Formula & Symmetry & Functional & Volume [Å³/atom] & experiment \\
\hline
Mg2SnGeN4 & Pc & PBEsol & 12.8 & - \\
L10 PtNi & - & PBEsol & 12.8 & - \\
Al6MoTi & C2/m & PBE & 15.5 & - \\
Si2As2O & Cmc21 & PBEsol & 19.7 & - \\
Sc3AlN4 & Pm-3m & PBEsol & 10.6 & - \\
Al5GaAs6 & Pmm2 & PET-OMat-S (machine-learned potential) & 23.6 & - \\
Mo2Pt3Au3 & P4mm & EAM (force field) & 16.4 & - \\
aluminum & Fm-3m & PBEsol & 16.3 & volume 16.60 Å³/atom (diffraction) \\
TiHfBiLiO6 & R3 & LDA & 11.8 & - \\
β-gallium selenide & - & PET-OMat-S+D3(BJ) (machine-learned potential) & 24.6 & volume 24.24 Å³/atom (diffraction) \\
AlInGa2O6 & R3 & MACE-MPA-0 (machine-learned potential) & 10.3 & - \\
CdCa4O5 & Immm & PBEsol & 13.5 & - \\
TiGeSi & C2/c & PBEsol & 14.7 & - \\
NiO8ICl & R3 & r2SCAN+rVV10 & 13.7 & - \\
SnSi9Ge2 & Fmm2 & PET-MAD-S 1.6 (machine-learned potential) & 22.8 & - \\
W2S3Te & Pmn21 & PET-OMAD-S+D3(BJ) (machine-learned potential) & 18.3 & - \\